Simulation summary

HfPtNiCu (Pmmm) by HSE => lowest optical phonon at the zone centre (negative if imaginary) 106.9 cm⁻¹
Mn3 Ti2 Y1 (P4/mmm) by GGA-PBEsol => lowest optical phonon at the zone centre (negative if imaginary) 82.95 cm⁻¹
Ag1 Ga2 Li1 S4 (I$\bar{4}$2m), +2.4% biaxial strain in the (001) plane, other dimensions held by r²SCAN => lowest optical phonon at the zone centre (negative if imaginary) 59.97 cm⁻¹
As2 Cs1 F8 Rb1 (C2) by GGA-PBEsol => lowest optical phonon at the zone centre (negative if imaginary) 33.16 cm⁻¹, mean electronic relative permittivity 2.211, long-wavelength refractive index (mean over directions) 1.487
ordered Sn$_{0.25}$Si$_{0.75}$ (Imm2), +1.6% uniaxial strain along [001] by r²SCAN => lowest optical phonon at the zone centre (negative if imaginary) 50.45 cm⁻¹
Br1 Cl1 H2 K4 (P2/m) by HSE => lowest optical phonon at the zone centre (negative if imaginary) 56.20 cm⁻¹
Mg1 Se1 Te1 Zn1 (Cc) by r²SCAN => lowest optical phonon at the zone centre (negative if imaginary) 65.08 cm⁻¹, mean electronic relative permittivity 5.769, long-wavelength refractive index (mean over directions) 2.402
C2 Cs1 Pt1 Rb1 (P3m1) by PET-MAD-S 1.6 (machine-learned potential) => lowest optical phonon at the zone centre (negative if imaginary) 38.37 cm⁻¹
Pt1 S2 Sn1 Te2 (P3m1), +1% biaxial strain in the (0001) plane by r2SCAN+D3(BJ) => lowest optical phonon at the zone centre (negative if imaginary) 26.15 cm⁻¹
Cu1 Rh1 Ta4 (Cmmm) by r²SCAN => lowest optical phonon at the zone centre (negative if imaginary) -57.19 cm⁻¹
V5Mo (P-3m1), +2.4% biaxial strain in the (0001) plane, other dimensions held by HISS (remark: doubtful: it relaxed to a cell whose proportions differ from the given one's by over 8%) => lowest optical phonon at the zone centre (negative if imaginary) 111.2 cm⁻¹
Zn2SnSiO6 (R3) by SevenNet-0+D3(BJ) (machine-learned potential) => lowest optical phonon at the zone centre (negative if imaginary) 116.3 cm⁻¹
Ruddlesden-Popper Sr2TiO4 (I4/mmm), +2.25% shear strain between [001] and [110] by GGA-PBEsol => lowest optical phonon at the zone centre (negative if imaginary) 113.9 cm⁻¹, mean lattice thermal conductivity at 300 K 5.292 W/(m K), lattice thermal conductivity across the c axis at 300 K 5.719 W/(m K), lattice thermal conductivity along the c axis at 300 K 4.436 W/(m K), mean lattice thermal conductivity at 300 K with a single isotope of each element 5.308 W/(m K); vs observed: Sr2TiO4 (I4/mmm): thermal conductivity 2.9 W/(m K) (film, 200 nm, along c, 295 K, time-domain thermoreflectance)
Li2 S3 Si1 (Cmc2$_{1}$), at 6 GPa by r²SCAN => lowest optical phonon at the zone centre (negative if imaginary) 86.14 cm⁻¹, mean electronic relative permittivity 4.324, long-wavelength refractive index (mean over directions) 2.079
Ir1 Ni3 Rh5 (P31m), on the lattice of Co5IrNi3 by r²SCAN => lowest optical phonon at the zone centre (negative if imaginary) 127.8 cm⁻¹
Nb2Mo3 (R-3m) by GGA-PBEsol => lowest optical phonon at the zone centre (negative if imaginary) 198.7 cm⁻¹
Lu2 O7 Sn2 (C2/m) by r²SCAN => lowest optical phonon at the zone centre (negative if imaginary) 62.56 cm⁻¹, mean electronic relative permittivity 3.480, long-wavelength refractive index (mean over directions) 1.865
ScMo5 (C2/m), +0.75% biaxial strain in the (001) plane by GGA-PBEsol => lowest optical phonon at the zone centre (negative if imaginary) 145.2 cm⁻¹
Ag1 Al1 Ti2 (P4/mmm) by AM05 => lowest optical phonon at the zone centre (negative if imaginary) 161.4 cm⁻¹
B2 N1 P1 (P$\bar{4}$m2) by PET-OMat-S (machine-learned potential) => lowest optical phonon at the zone centre (negative if imaginary) 402.5 cm⁻¹, mean lattice thermal conductivity at 300 K 94.49 W/(m K), lattice thermal conductivity across the c axis at 300 K 98.90 W/(m K), lattice thermal conductivity along the c axis at 300 K 85.69 W/(m K), mean lattice thermal conductivity at 300 K with a single isotope of each element 99.54 W/(m K)
stannite Cu$_{2}$ZnSiTe$_{4}$ by r²SCAN => lowest optical phonon at the zone centre (negative if imaginary) 57.03 cm⁻¹
B1 InN, -3% uniaxial strain along [110] by SevenNet-l3i5 (machine-learned potential) => lowest optical phonon at the zone centre (negative if imaginary) 207.6 cm⁻¹
Br1 F4 I3 Rb4 (Amm2), +1.5% uniaxial strain along [001] by r²SCAN => lowest optical phonon at the zone centre (negative if imaginary) 23.91 cm⁻¹, mean electronic relative permittivity 2.801, long-wavelength refractive index (mean over directions) 1.674
Al1 B2 (P6/mmm), +2.4% uniaxial strain along [11-20], other dimensions held by r²SCAN => lowest optical phonon at the zone centre (negative if imaginary) 270.4 cm⁻¹
YNiB2 (Amm2), +1.5% uniaxial strain along [100] by GGA-PBEsol => lowest optical phonon at the zone centre (negative if imaginary) 142.8 cm⁻¹
As3 Ga4 In1 N2 (R3m), at 6 GPa by r²SCAN => lowest optical phonon at the zone centre (negative if imaginary) 28.17 cm⁻¹
K6OTe2 (Fm-3m) by r²SCAN => lowest optical phonon at the zone centre (negative if imaginary) 39.23 cm⁻¹
ordered Sb$_{2}$Te$_{0.5}$Se$_{2.5}$ (Cm) by rVV10 => lowest optical phonon at the zone centre (negative if imaginary) 38.48 cm⁻¹
Al2 Eu1 Ni1 Zn1 (I4mm) by PET-OMat-S (machine-learned potential) => lowest optical phonon at the zone centre (negative if imaginary) 105.4 cm⁻¹
Al1 Au1 C2 V4 (P$\bar{6}$m2) by GGA-PBEsol => lowest optical phonon at the zone centre (negative if imaginary) 86.75 cm⁻¹, resistivity from phonons at 300 K (in the basal plane) 15.53 μΩ cm, resistivity from phonons at 300 K (along c) 48.13 μΩ cm, electron-phonon coupling constant λ 0.202, electrons' mean free path at 300 K 8.705 nm
Ni2 W1 (Cmcm) by GGA-PBEsol => lowest optical phonon at the zone centre (negative if imaginary) 129.2 cm⁻¹
Co2NiGe3 (C2/m) by PET-OMat-S (machine-learned potential) => lowest optical phonon at the zone centre (negative if imaginary) 107.2 cm⁻¹